Computed values

Crystal	Space group	Case	lab value	Functional	Remark	Result
gallium(III) telluride	Cc, no. 9	-	-	DFT (PBEsol)	-	Γ-point frequency of the computational cell's topmost phonon branch 228.0 cm^-1
YRhCoP2	I-4m2, no. 119	-	-	hybrid DFT (HSE06)	not the ground state	C13 105.3 GPa; C33 264.6 GPa; C44 106.8 GPa; maximum spin magnetic moment on a single atom 1.672 Bohr magnetons; ν_VRH 0.245; longitudinal wave speed c_L in a polycrystal 6.352 km/s
Mg2GeSe4	I-42m	-	-	PBEsol+D3	doubtful: it relaxed to a cell whose proportions differ from the given one's by over 8%	cell volume per atom 26.0 Å³ per atom
AlB5N6	R3, no. 146	-	-	DFT (PBEsol)	-	calculated direct band gap 5.418 eV
B3P2Sb	Imm2, no. 44	ε_[100] = +3.6%, uniaxial	-	DD-RSH-CAM	-	calculated band gap E_g 1.11 eV
In4Sb3P	Cm	-	-	hybrid DFT (HSE06)	-	cell volume per atom 32.5 Å³ per atom
GaAl2NAs2	Imm2, no. 44	-	-	hybrid DFT (HSE06)	doubtful: it includes the strain energy of another functional's geometry	ΔH_f -0.57 eV atom⁻¹
AGSe	Pmn21, no. 31	-	AgGaSe2 (I-42d): volume = 24.26 Å³/atom (diffraction)	DFT (r2SCAN)	-	cell volume per atom 25.2 Å³ per atom
ZrTiZnIn	P4mm, no. 99	-	-	PET-OMat-S (machine-learned potential)	-	compression modulus 95 GPa
ordered CdSiP0.5Sb1.5	C2, no. 5	-	-	WC	-	ΔH_f 0.04 eV atom⁻¹
Mg2ScAg	P4mm, no. 99	-	-	hybrid DFT (HSE06)	-	density of states within about 0.2 eV of the Fermi energy 0.379 states/eV per atom; average band velocity magnitude at E_F 6.834 10⁵ m/s
K2PdSe2	Immm, no. 71	-	-	hybrid DFT (HSE06)	-	calculated direct band gap 2.371 eV
HfAlSe	P4/nmm, no. 129	-	-	MACE-MPA-0 (machine-learned potential)	-	ΔH_f -0.76 eV atom⁻¹
K4Cu3Ag	Pmm2, no. 25	-	-	AM05	-	density of states within about 0.4 eV of the Fermi energy 0.362 states/eV per atom
SnB2O3H2	P31m, no. 157	-	-	DFT (r2SCAN)	doubtful: it includes the strain energy of another functional's geometry	ΔH_f -1.48 eV atom⁻¹
NaH2N	P21/m	-	NaH2N (Fddd): volume = 11.79 Å³/atom (diffraction)	WC	-	cell volume per atom 9.3 Å³ per atom
CdSnO3	P21/m	-	-	WC	-	cell volume per atom 15.4 Å³ per atom
InGaSc4N6	Cm, no. 8	-	-	DFT (r2SCAN)	-	calculated direct band gap 1.959 eV
Hf4AuZn	Cmmm, no. 65	-	-	MACE-MPA-0 (machine-learned potential)	-	compression modulus 123 GPa
K3CdH5	I4/mcm	-	-	DFT (PBEsol)	-	compression modulus 17 GPa
MoOBr2Cl2	P1	-	-	r2SCAN+D3(BJ)	-	Γ-point frequency of the computational cell's topmost phonon branch 988.1 cm^-1; mixing enthalpy with respect to I4 MoOCl4 and I4 MoOBr4 -0.593 meV/atom
Mg2PN3	Cmc21	-0.5% uniaxial strain along [001]	-	DFT (r2SCAN)	-	lowest ω_opt(Γ) (< 0 if imaginary) 243.2 cm^-1; mean clamped-ion dielectric constant 3.968; n_∞ (orientational average) 1.992
SrAuO2	P4/mmm, no. 123	-	-	DFT (r2SCAN)	-	ΔH_f -1.62 eV atom⁻¹
BaAu3In	I4mm, no. 107	-	-	r2SCAN+SOC	-	cell volume per atom 25.4 Å³ per atom
Pd2Ge	I4/mmm	-	-	vdW-DF-cx	-	ΔH_f -0.35 eV atom⁻¹
Ti3Ge	Pm-3m, no. 221	-	-	optPBE-vdW	-	ΔH_f -0.38 eV atom⁻¹
MoP	P-6m2	+3% biaxial strain in the (11-20) plane, other dimensions held	-	DFT (r2SCAN)	-	density of states within about 0.2 eV of the Fermi energy 0.405 states/eV per atom; average band velocity magnitude at E_F 5.987 10⁵ m/s; strain energy 44.32 meV/atom; avg. in-plane stress (+ = tension) 15.32 GPa
Cs2RbNi3H9	R-3m	-	-	MACE-MPA-0 (machine-learned potential)	-	compression modulus 32 GPa
KCP	Cc	-	-	DFT (LDA)	-	CBM effective mass 0.60 m_e
LaPdMnGe2	I-4m2	+2% biaxial strain in the (110) plane	-	GAM	-	density of states within about 0.2 eV of the Fermi energy 0.471 states/eV per atom; spin polarization P close to the Fermi level -17.17 %; maximum spin magnetic moment on a single atom 3.978 Bohr magnetons; strain energy 6.419 meV/atom; avg. in-plane stress (+ = tension) 3.024 GPa
Ti3AuRh2	P4/mmm, no. 123	-	-	vdW-DF-cx	doubtful: it includes the strain energy of another functional's geometry	ΔH_f -0.64 eV atom⁻¹
InAlGa2Se6	Cm	-	-	rMS-RPBEl	-	calculated band gap E_g 0.90 eV